{"compound": "NbSe₂ (niobium selenide)", "space_group": "P6₃/mmc, #194", "system": "isolated sheet, number of layers: 3", "method": "LDA (VWN)", "density of states N(E) averaged over approximately E_F ± 0.2 eV [states/eV per atom]": 0.868}
{"compound": "PtPdSi₂ (platinum palladium silicide)", "space_group": "P2₁/m, #11", "method": "DFT-r2SCAN", "lattice parameter a [Å]": 5.578, "lattice parameter b [Å]": 3.570, "unit-cell edge length c [Å]": 6.010, "β angle of the conventional unit cell [degrees]": 90.18}
{"compound": "NbW₂MoSe₈ (niobium tungsten molybdenum selenide)", "space_group": "Pmm2, #25", "method": "GFN1-xTB (tight binding)", "density of states N(E) averaged over approximately E_F ± 0.4 eV [states/eV per atom]": 0.345}
{"compound": "SnPtS4", "space_group": "P3m1", "system": "N substituting for S (site 2 of 4), 25% N", "method": "HSEsol", "remark": "doubtful", "calculated largest energy gap near the Fermi level [eV]": 0.252, "total spin moment m_s of the cell [μB]": 0.920, "maximum site-projected spin moment [μB]": 0.310}
{"compound": "ordered In₀.₅Ga₀.₅N", "space_group": "P3m1, #156", "system": "Mg atom occupying a Ga lattice site (Mg_Ga), 1-in-9 replacement", "method": "DFT (LDA)", "calculated largest energy gap near the Fermi level [eV]": 0.453, "calculated HOMO-LUMO energy gap ΔE_HL [eV]": 0.000, "lab value": "In0.5Ga0.5N (alloy, wurtzite, P63mc): band gap 1.75 eV (film, 295 K, optical absorption)"}
{"compound": "HfTi₂SnO₈ (hafnium titanium tin oxide)", "space_group": "Imm2, #44", "method": "GW (G₀W₀@PBE)", "calculated band gap [eV]": 3.34}
{"compound": "GaSnTe₂ (gallium tin telluride)", "space_group": "P4/mmm, #123", "method": "revTPSS", "density of states N(E) averaged over approximately E_F ± 0.4 eV [states/eV per atom]": 0.483}
{"compound": "Ga3AlAs3Sb", "space_group": "Cm", "system": "(010) surface, 4.1 Å film", "method": "DFT-PBEsol", "E_surf [J/m^2]": 0.54}
{"compound": "HfSn₂S₅Se", "system": "isolated sheet", "method": "DFT-PBEsol", "remark": "doubtful", "IP [eV]": 6.32}
{"compound": "FeOCl", "space_group": "P2/c, #13", "system": "Se atom occupying a Cl lattice site (Se_Cl), 1-in-12 replacement", "method": "rVV10", "total spin moment m_s of the cell [μB]": 0.981, "maximum site-projected spin moment [μB]": 3.400}
{"compound": "Rb2CaHfSe4", "space_group": "C2/m", "system": "(010) surface, 8.1 Å film", "method": "DFT-PBEsol", "electron affinity χ [eV]": 2.37}
{"compound": "W2S3Te", "space_group": "P3m1", "system": "neutral S vacancy (site 3 of 3), 24-atom cell", "method": "DFT-PBE", "remark": "doubtful", "total spin moment m_s of the cell [μB]": 0.115, "maximum site-projected spin moment [μB]": 0.040}
{"compound": "GaAl₂As₃ (gallium aluminum arsenide)", "space_group": "Imm2, #44", "system": "(100) surface, film 10.2 angstroms in thickness", "method": "HSE06@PBE", "calculated band gap [eV]": 1.49}
{"compound": "ordered Ga₀.₂Al₀.₈P(100)", "space_group": "I4̄, #82", "system": "film 13.1 angstroms in thickness", "method": "DFT-PBEsol", "calculated band gap [eV]": 0.85}
{"compound": "ordered HfSe₀.₅S₁.₅", "space_group": "P3̄m1, #164", "method": "DFT-HSE06", "calculated band gap [eV]": 1.52}
{"compound": "wurtzite ZnTe(101̄0)", "space_group": "P6₃mc, #186", "system": "film 7.4 angstroms in thickness", "method": "MACE-MPA-0 (machine-learned potential)", "E_surf [J/m^2]": 0.18, "lab value": "ZnTe (F-43m): surface energy 0.56 J/m² ((110) face, fracture energy, fracture experiments)"}
{"compound": "BaBiO2Br", "space_group": "I4mm", "system": "(100) surface, 6.1 Å film", "method": "DFT-HSE06", "electron affinity χ [eV]": 2.97}
{"compound": "GeCr2SiTe6", "space_group": "R3", "method": "vdW-DF2", "magnetic moment [μ_B/atom]": 0.60}
{"compound": "CdSn₅O₆ (cadmium tin oxide)", "space_group": "Pmm2, #25", "method": "r²SCAN+D3(BJ)", "lattice parameter a [Å]": 3.787, "lattice parameter b [Å]": 11.34, "unit-cell edge length c [Å]": 4.693, "ρ [g/cm³]": 6.608, "average nearest-neighbour interatomic distance [Å]": 2.168, "average layer spacing d_avg [Å]": 4.693}
{"compound": "Mg₃HgS₂Se₂", "space_group": "Pmm2, #25", "system": "neutral S-on-Se antisite (S_Se) (next to 2 Hg and 2 Mg), periodic cell with 32 atoms", "method": "HSE06@PBE", "calculated largest energy gap near the Fermi level [eV]": 2.314, "calculated HOMO-LUMO energy gap ΔE_HL [eV]": 2.314}
{"compound": "C14 HfAl₂", "method": "DFT-PBEsol", "remark": "doubtful: it includes the strain energy of another functional's geometry", "formation enthalpy [eV/atom]": -0.45}
{"compound": "ordered Sc₀.₅Al₀.₅N(110)", "space_group": "P4/mmm, #123", "system": "film 8.6 angstroms in thickness", "method": "DFT-PBEsol", "average nearest-neighbour interatomic distance [Å]": 2.065, "slab thickness between the outermost nuclei [Å]": 6.553, "minimum distance between any two atoms [Å]": 1.969}
{"compound": "intermetallic Ni₄AgCuSn₂", "space_group": "R3̄m, #166", "system": "Co atom occupying a Ni lattice site (Co_Ni) (next to 1 Ag, 3 Cu, 6 Ni and 4 Sn), biaxially strained by +1.6% in the (0001) plane ({111} in cubic notation), 25% replaced by cobalt", "method": "DFT-r2SCAN", "density of states N(E) averaged over approximately E_F ± 0.4 eV [states/eV per atom]": 0.500, "spin polarisation of the electronic states near the Fermi level [%]": -14.94, "total spin moment m_s of the cell [μB]": 2.014, "maximum site-projected spin moment [μB]": 1.693}
{"compound": "PtPdGeSi", "space_group": "Pmn2₁, #31", "method": "DFT-r2SCAN", "density of states N(E) averaged over approximately E_F ± 0.2 eV [states/eV per atom]": 0.227}